DFT results

With GGA-PBEsol, we obtain for InGa3PSb2As in Pmm2 (-2% uniaxial strain along [001]) a strain energy E$_{s}$ of 2.047 meV atom⁻¹ and a uniaxial tensile stress (negative in compression) of -1.182 GPa.
Calculations on Sn$_{2}$Sc in Cmcm with r2SCAN+D3(BJ) yield a volume per atom of 23.1 Å3/atom.
With rMS-RPBEl, we obtain for MgAu2Al in P4/mmm an E$_{f}$ of -0.56 eV per atom.
With r²SCAN, we obtain for NbSb$_{4}$ in C2/c an E$_{f}$ of 0.01 eV per atom.
Calculations on ordered Mg$_{0.5}$Zn$_{0.5}$Te in P$\bar{4}$m2 (1 + 1 superlattice) with rMS-RPBEl yield a volume per atom of 31.9 Å3/atom.
Calculations on PtWTi$_{2}$ in Fm$\bar{3}$m (on the lattice of Ti2WCu) with MS-B86bl yield a DOS within ~0.2 eV of E$_{F}$ of 0.243 states/eV per atom.
With PBEsol+D3(BJ)-ATM, we obtain for CdSnF6 in Fm-3m (on the lattice of CaSnF6) a static ε$_{r}$ of 5.4.
With r²SCAN, we obtain for Pt$_{4}$Mo in I4/m (+0.5% biaxial strain in the (001) plane) a computed energy band gap of 0.00 eV.
Calculations on ordered RuAl$_{0.5}$Ga$_{0.5}$ in P4/mmm with r²SCAN yield a polycrystalline longitudinal sound velocity of 6.369 km/s, a S-wave velocity of the polycrystalline material of 3.478 km/s and a Debye temperature from elastic constants of 486.6 K.
Calculations on rock-salt BaO in Fm-3m (-0.5% biaxial strain in the (001) plane) with GGA-PBEsol (remark: doubtful: two programs disagree under PBEsol; without LO-TO splitting) yield an ω$_{max}$(Γ) of 109 1/cm. Experimentally, unstrained BaO (Fm-3m) has a highest zone-centre phonon of 146 cm⁻¹ (infrared TO mode).
With HISS, we obtain for Ta$_{2}$NbC$_{2}$ in R$\bar{3}$m (on the lattice of NbV2C2) a DOS within ~0.2 eV of E$_{F}$ of 0.174 states/eV per atom.
Calculations on La$_{6}$Ge$_{2}$Se$_{3}$S in C2 with PET-OMAD-S (machine-learned potential) yield a S-wave velocity of the polycrystalline material of 1.815 km/s and a Debye temperature from elastic constants of 200.6 K.
Calculations on Pd$_{3}$Se$_{2}$ in R32 with HSE (remark: without LO-TO splitting) yield an ω$_{max}$(Γ) of 220 1/cm.
With sX-LDA, we obtain for ScZrRuIr in F-43m a computed energy band gap of 0.00 eV.
Calculations on Ge$_{5}$Sn in P2$_{1}$ with GGA-PBEsol yield a volume per atom of 21.8 Å3/atom.
Calculations on In$_{2}$Ag in Fm$\bar{3}$m with PET-OMAD-S (machine-learned potential) yield an E$_{f}$ of -0.03 eV per atom.
Calculations on Bi$_{2}$SrO$_{4}$ in C2/m (-0.75% biaxial strain in the (100) plane) with PET-OMAD-S+D3(BJ) (machine-learned potential) (remark: without LO-TO splitting) yield an ω$_{max}$(Γ) of 649 1/cm.
With PET-OMAD-S (machine-learned potential), we obtain for InNbO4 in P2/c (remark: without LO-TO splitting) an ω$_{max}$(Γ) of 779 1/cm. In the lab, it shows a highest zone-centre phonon of 817 cm⁻¹ (powder, Raman spectroscopy).
Calculations on Ga$_{2}$Pt$_{2}$CaSr in P$\bar{3}$m1 with HSE yield a volume per atom of 22.5 Å3/atom.
With r²SCAN, we obtain for ordered GaSb$_{0.5}$As$_{0.5}$ in Cm a ρ$_{calc}$ of 5.374 g cm⁻³, a mean nearest-neighbour distance of 2.511 angstrom, a cell parameter a of 7.235 angstrom, a length of lattice vector b of 12.53 angstrom, a c-axis lattice parameter of 7.284 angstrom and a lattice angle β of the conventional cell of 109.3 degrees.
With PBEsol+D3(BJ), we obtain for SrZnO2 in R-3m (+2.4% biaxial strain in the (0001) plane) a computed smallest valence-to-conduction band gap at the same k-point of 2.973 eV. In the lab, SrZnO2 (Pnma) shows a band gap of 3.95 eV (nanostructure, optical absorption edge).
Calculations on ordered Mg$_{0.5}$Zn$_{0.5}$O in P4/nmm (-3% biaxial strain in the (001) plane) with PET-OMat-S (machine-learned potential) yield a strain energy E$_{s}$ of 15.00 meV atom⁻¹ and a mean in-plane stress (negative in compression) of -8.802 GPa.
With r²SCAN, we obtain for Al$_{2}$GaP$_{3}$ in I$\bar{4}$m2 (+2% biaxial strain in the (001) plane) a volume per atom of 20.8 Å3/atom.
Calculations on AuCu2PS4 in I-42m with PET-OMAD-S+D3(BJ) (machine-learned potential) yield a volume per atom of 17.2 Å3/atom.